crystal, space group, case, functional, remark, computed VBM–CBM gap [eV], lab value
Ag2ZnSiS4, Pc, +3% uniaxial strain along [010], SCAN0, -, 3.84, "unstrained Ag2ZnSiS4 (Pc): optical gap 3.28 eV (at an unstated temperature, by diffuse reflectance spectroscopy)"
4H-SiC, P63mc, +4.5% shear strain between [1-100] and [11-20], evGW@r2SCAN, -, 3.01, "unstrained SiC (4H polytype, P63mc): band gap 3.26 eV"
C18H8N4O2, P21/c, at 1 GPa, DSH, -, 2.98, -
C24H20Si, P-421c, +0.5% biaxial strain in the (110) plane, HSE06+D3, -, 5.06, -
Pb2CrReO6, Fm-3m, -, AM05, doubtful, 0.00, -
LaLi3Al2, P6/mmm, -, LDA, -, 0.00, -
Ti6CrSb2, Amm2, at 12 GPa, r2SCAN-L, -, 0.00, -
Ni2Pd2Au3In2, P-1, P-1 order with 43% unlike pairs, HSEsol+SOC, -, 0.00, -
CdLa2MnO6, R-3, -, mBEEF, -, 2.65, -
Sc2Al3SiGe, P-1, +1.5% biaxial strain in the (001) plane, HSE03, -, 0.00, -
Ba2ZnO3, P-3m1, -, DD-r2SCANH, -, 4.07, -
Pb4PBiS, I4mm, at 1 GPa, HSE06, doubtful, 0.38, -
C3FBrTe3, P21/c, at 4 GPa, BEEF-vdW, -, 0.51, -
Rh5PtAl6, Cmmm, -, WC, -, 0.00, -
LiVO3, R-3, -, r2SCANh, -, 3.88, "LiVO3 (C2/c): band gap 3.1 eV (powder, 295 K, diffuse reflectance)"
CdBe4SSe4, R3m, -, HSE06, -, 2.16, -